First-principles data

compound & symmetry & system & theory & remark & volume [Å3/atom] & experimental value \\
\hline
Nb5Te4 & I4/m, tetragonal & - & DFT-r2SCAN & - & 22.1 & volume 21.63 Å³/atom (diffraction) \\
VNbI6 & P-31m, trigonal & - & rev-vdW-DF2 & - & 34.7 & - \\
Zn2Pt2La & I4/mmm, tetragonal & - & N12 & - & 19.1 & - \\
CuInTe2 & Pmn21 & -1.5% biaxial strain in the (001) plane & HISS & - & 29.9 & unstrained CuInTe2 (I-42d): volume 29.33 Å³/atom (diffraction) \\
In2AuIrMg4 & P-6m2, hexagonal & - & DFT-r2SCAN & - & 20.0 & - \\
MgAg2MoSe4 & I-4 & - & HSE12s & not the ground state & 26.6 & - \\
perovskite InLaO3 & - & +1.2% biaxial strain in the (001) plane & DFT-PBEsol & - & 14.1 & unstrained InLaO3 (Pnma): volume 13.97 Å³/atom (295 K, diffraction) \\
ordered K0.5Na0.5TlCl4 & I-4, tetragonal & - & DFT-r2SCAN & - & 28.6 & - \\
C12H8Br2AuN4 & P-1, triclinic & at 7.5 GPa & r2SCAN+D3(BJ) & - & 9.7 & - \\
SnCd2S2Te & P3m1, trigonal & - & DFT-PBEsol & - & 23.1 & - \\
Co2FeS4 & C2/m, monoclinic & - & DFT-HSE06 & doubtful: the cell isn't fully relaxed & 15.5 & - \\
Fe2MgO3 & Immm, orthorhombic & - & DFT-r2SCAN & - & 9.5 & - \\
InAu4Y & Cmmm, orthorhombic & - & PET-OMat-S (machine-learned potential) & - & 21.4 & - \\
BaLaNiRuO6 & I-4 & - & DFT-PBEsol & doubtful: a missing or small moment may come from starting with too little spin, or none & 12.1 & - \\
MgSiCo2 & Fm-3m, cubic & - & LAK & - & 11.4 & - \\
Cu2Fe3Pt3 & Cmmm, orthorhombic & - & PET-OMat-S (machine-learned potential) & - & 13.5 & - \\
Ni12PtSn3 & P4/mmm, tetragonal & - & MACE-MPA-0 (machine-learned potential) & - & 12.7 & - \\
Y4CGa2 & I4/mmm, tetragonal & - & SevenNet-l3i5 (machine-learned potential) & doubtful: it relaxed to a cell whose proportions differ from the given one's by over 8% & 24.4 & - \\
Sr2Mg2SiGe & P21/m & - & DFT-r2SCAN & - & 26.0 & - \\
ordered Sc2Te0.5Se2.5 & C2, monoclinic & +1.2% uniaxial strain along [100] & DFT-PBEsol & - & 24.6 & - \\
La2Ag3Al & Fmmm & - & DFT-PBEsol & - & 23.0 & - \\
AgNiBa4O8 & Cmmm, orthorhombic & -1% uniaxial strain along [100] & DFT-r2SCAN & - & 15.3 & - \\
Ga2Co3Ni3 & Pmmm, orthorhombic & +3.6% biaxial strain in the (001) plane & CHGNet 0.3.0 (machine-learned potential) & - & 11.6 & - \\
In3Sc2YN6 & Cm, monoclinic & - & DFT-PBEsol & - & 12.4 & - \\
Au2TlKI4 & I222, orthorhombic & - & PET-MAD-S 1.6 (machine-learned potential) & - & 38.9 & - \\
In4NPAs2 & P3m1 & at 2 GPa & TM & - & 23.3 & - \\
ordered Hf0.5Ti0.5TaSi2 & Pmmm, orthorhombic & - & DFT-r2SCAN & - & 15.8 & - \\
Ni2Ca2O5 & P4/mmm, tetragonal & - & DFT-r2SCAN & - & 11.0 & - \\
Rb4PtAs2 & R-3m & at 1.5 GPa & vdW-DF3-opt2 & - & 36.1 & - \\
ZnLi2GeS2Se2 & Fmm2, orthorhombic & - & SevenNet-l3i5 (machine-learned potential) & - & 22.0 & - \\
Ni3Al5 & C2/m & +1.5% biaxial strain in the (001) plane & DFT-PBEsol & - & 13.3 & - \\
SnBa5S6 & C2/m, monoclinic & -1.5% biaxial strain in the (100) plane & DFT-r2SCAN & - & 31.3 & - \\